[r2SCAN] monoclinic GePdZr (space group P2_1/m, monoclinic): a = 6.722 Å, unit-cell parameter b = 3.975 Å, lattice parameter c = 11.54 Å
[r2SCAN] tetragonal MoPdPt6 (space group P4/mmm, tetragonal), gallium on the platinum site (next to 4 Pd and 8 Pt), 1-in-24 replacement: a = 3.926 Å, lattice parameter c = 7.859 Å, mean dopant–neighbour distance over the 12 closest atoms = 2.779 Å, relative change in volume per atom = -0.199 %
[r2SCAN] tetragonal BiPd5Zn (space group P4/mmm, tetragonal), phosphorus on the bismuth site, 1-in-4 replacement: a = 4.007 Å, lattice parameter c = 7.222 Å, mean dopant–neighbour distance over the 8 closest atoms = 2.515 Å, relative change in volume per atom = -2.854 %
[PBEsol] Hf4Cr3C2N5 (space group R3m): a = 3.136 Å, lattice parameter c = 50.72 Å
[HSE06] monoclinic CsGaSe2 (space group C2/c, monoclinic), chlorine on the selenium site, 1-in-16 replacement: a = 7.859 Å, unit-cell parameter b = 12.67 Å, lattice parameter c = 6.330 Å, mean dopant–neighbour distance over the 2 closest atoms = 2.813 Å, relative change in volume per atom = 1.421 %
[r2SCAN] rhombohedral Cd5MgTe6 (space group R3, rhombohedral): a = 8.004 Å, lattice parameter c = 22.73 Å
[r2SCAN] Mn6N (space group C2/m): a = 4.417 Å, unit-cell parameter b = 7.650 Å, lattice parameter c = 4.062 Å
[r2SCAN] tetragonal AlPd2Zr3 (space group P4/mmm, tetragonal), tantalum on the zirconium site (next to 4 Al, 4 Pd and 4 Zr), 1-in-12 replacement: a = 3.046 Å, lattice parameter c = 11.83 Å, mean dopant–neighbour distance over the 12 closest atoms = 2.933 Å, relative change in volume per atom = -1.405 %
[r2SCAN] monoclinic Ir7La3Rh2 (space group C2/m, monoclinic), cobalt on the rhodium site, 1-in-6 replacement: a = 9.278 Å, unit-cell parameter b = 5.367 Å, lattice parameter c = 9.351 Å, mean dopant–neighbour distance over the 6 closest atoms = 2.619 Å, relative change in volume per atom = -0.353 %
[PBEsol] PdTe4V, iron on the vanadium site in a sheet, 1-in-6 replacement: a = 3.650 Å, unit-cell parameter b = 6.256 Å, vertical distance between the top and bottom atoms = 3.872 Å, mean dopant–neighbour distance over the 6 closest atoms = 2.529 Å, per-atom area change ΔA/A_0 = 1.787 %
[HSE06] tetragonal ordered MgGe0.5Si0.5N2 (space group I-4, tetragonal): a = 6.550 Å, unit-cell parameter b = 8.254 Å, lattice parameter c = 4.632 Å, ρ_calc = 3.852 g/cc, average nearest-neighbor distance = 1.848 Å, mean nearest-neighbour (NN) distance of silicon for a coordination number of 4 = 1.750 Å
[r2SCAN] orthorhombic distrontium stannate (space group Cmce, orthorhombic), potassium on the strontium site, 1-in-8 replacement: a = 5.753 Å, unit-cell parameter b = 12.60 Å, lattice parameter c = 5.805 Å, mean dopant–neighbour distance over the 8 closest atoms = 2.866 Å, relative change in volume per atom = 1.113 %
[HSE06] trigonal CrF6MgRb (space group P312, trigonal), potassium on the rubidium site, 16.7% K doping: a = 5.252 Å, lattice parameter c = 6.079 Å, mean dopant–neighbour distance over the 6 closest atoms = 2.765 Å, relative change in volume per atom = -0.981 %
[r2SCAN] Sc3ZnO (space group P63/m): a = 6.133 Å, lattice parameter c = 5.134 Å
[r2SCAN] tetragonal Ga4PtRh3Sr2 (space group P-4m2, tetragonal), tin on the gallium site (site 2 of 3), 1-in-16 replacement: a = 4.324 Å, lattice parameter c = 10.30 Å, mean dopant–neighbour distance over the 4 closest atoms = 2.632 Å, relative change in volume per atom = 0.944 %
[HSE06] tetragonal BiO4Y (space group I4_1/amd, tetragonal): a = 7.299 Å, lattice parameter c = 6.964 Å, ρ_calc = 6.478 g/cc, average nearest-neighbor distance = 2.030 Å, mean nearest-neighbour (NN) distance of bismuth for a coordination number of 4 = 1.977 Å
[r2SCAN] orthorhombic KNaS (space group Pnma, orthorhombic), bromine on the sulfur site, 1-in-8 replacement: a = 7.940 Å, unit-cell parameter b = 4.674 Å, lattice parameter c = 8.563 Å, mean dopant–neighbour distance over the 9 closest atoms = 3.296 Å, relative change in volume per atom = 6.215 %
[HSE06] Rb2ZnAsH (space group P21/m): a = 7.239 Å, unit-cell parameter b = 4.235 Å, lattice parameter c = 10.10 Å
[r2SCAN] V2Rh3 (space group Immm): a = 2.729 Å, unit-cell parameter b = 3.555 Å, lattice parameter c = 13.95 Å, ρ_calc = 10.07 g/cc, average nearest-neighbor distance = 2.579 Å, minimum nearest-neighbour distance = 2.553 Å
[PBEsol] tetragonal Ag2Si2Tb (space group I4/mmm, tetragonal): a = 4.102 Å, lattice parameter c = 10.65 Å, ρ_calc = 7.983 g/cc, average nearest-neighbor distance = 2.559 Å, minimum nearest-neighbour distance = 2.284 Å [measured: a = 4.13, c = 10.722 Å (diffraction)]
[r2SCAN+rVV10] rhombohedral PtTe (space group R-3m, rhombohedral), calcium on the platinum site, 3.85% Ca doping: a = 3.988 Å, lattice parameter c = 20.35 Å, mean dopant–neighbour distance over the 6 closest atoms = 2.961 Å, relative change in volume per atom = 1.798 %
[PBEsol] zirconium(IV) oxide, slab model of the (110) surface, ~7 Å thick: a = 5.071 Å, unit-cell parameter b = 7.289 Å, average nearest-neighbor distance = 2.023 Å, vertical distance between the top and bottom atoms = 5.783 Å
[r2SCAN] SrRu2Ge2 (space group I4/mmm): a = 4.320 Å, lattice parameter c = 10.33 Å, ρ_calc = 7.497 g/cc, average nearest-neighbor distance = 2.617 Å, mean nearest-neighbour (NN) distance of ruthenium for a coordination number of 4 = 2.429 Å
[r2SCAN] NiSi2 (space group Fm-3m), Ag substituting for Si, 1 in 16: a = 5.403 Å, mean dopant–neighbour distance over the 4 closest atoms = 2.473 Å, relative change in volume per atom = 0.808 %
[r2SCAN] monoclinic nickel tungsten oxide (space group C2/m, monoclinic), gallium on the nickel site (site 2 of 2), 1-in-4 replacement: a = 9.556 Å, unit-cell parameter b = 8.723 Å, lattice parameter c = 7.794 Å, mean dopant–neighbour distance over the 6 closest atoms = 1.992 Å, relative change in volume per atom = 0.232 %
[r2SCAN] tetragonal Cu5Pt7 (space group P4mm, tetragonal), silver on the copper site (site 3 of 5), 5% Ag doping: a = 2.754 Å, lattice parameter c = 21.96 Å, mean dopant–neighbour distance over the 12 closest atoms = 2.736 Å, relative change in volume per atom = 0.973 %
[r2SCAN] orthorhombic As3SSc4 (space group Cmmm, orthorhombic), lutetium on the scandium site (next to 4 As and 2 S), 1-in-16 replacement: a = 7.669 Å, unit-cell parameter b = 10.86 Å, lattice parameter c = 3.837 Å, mean dopant–neighbour distance over the 6 closest atoms = 2.749 Å, relative change in volume per atom = 0.729 %
[r2SCAN] MnHg15S16 (space group I-43m): a = 11.81 Å
[r2SCAN] trigonal Al5AsGaP5 (space group P3m1, trigonal): a = 3.896 Å, lattice parameter c = 19.07 Å
[r2SCAN] orthorhombic As4Ga5InP2 (space group Pmm2, orthorhombic), cadmium on the gallium site (site 1 of 5), 1-in-10 replacement: a = 4.020 Å, unit-cell parameter b = 4.016 Å, lattice parameter c = 17.21 Å, mean dopant–neighbour distance over the 4 closest atoms = 2.537 Å, relative change in volume per atom = 1.700 %
[r2SCAN] hexagonal Ba3PSb2 (space group P-62m, hexagonal), tin on the antimony site, 12.5% Sn doping: a = 9.020 Å, lattice parameter c = 6.834 Å, avg. dopant–NN distance = 2.861 Å, relative change in volume per atom = 0.306 %
[r2SCAN] triclinic CGe4 (space group P-1, triclinic), arsenic on the germanium site (site 4 of 4), 1-in-24 replacement: a = 3.737 Å, unit-cell parameter b = 5.251 Å, lattice parameter c = 9.754 Å, mean dopant–neighbour distance over the 4 closest atoms = 2.439 Å, relative change in volume per atom = 0.564 %